{"formula": "cubic GdPt2", "sg": "Fd-3m", "xc": "r²SCAN+rVV10", "E_form [eV per atom]": -1.1, "measured": "formation enthalpy -299.9 kJ/mol (powder, direct synthesis calorimetry)"}
{"formula": "full-Heusler Ru2VSi", "xc": "PET-OMATPES (a learned potential that was trained on r²SCAN), at its own relaxed structure and not DFT's", "E_form [eV per atom]": -0.6}
{"formula": "Ba2YTaO6", "sg": "Fm-3m", "xc": "HSEsol", "E_form [eV per atom]": -3.4}
{"formula": "orthorhombic MoI2", "sg": "Cmce", "xc": "MS2", "E_form [eV per atom]": -0.4, "measured": "formation enthalpy -105 kJ/mol"}
{"formula": "monoclinic LaSbS2Br2", "sg": "P21/c", "xc": "optB88-vdW", "E_form [eV per atom]": -1.4}
{"formula": "rock-salt SrS", "sg": "Fm-3m", "xc": "revPBE+D3", "E_form [eV per atom]": -2.3, "measured": "formation enthalpy -108.3 kcal/mol (298 K)"}
{"formula": "cubic NaClO3", "xc": "vdW-DF3-opt2", "E_form [eV per atom]": -0.8, "measured": "formation enthalpy -365.8 kJ/mol, or -0.7583 eV/atom (298 K)"}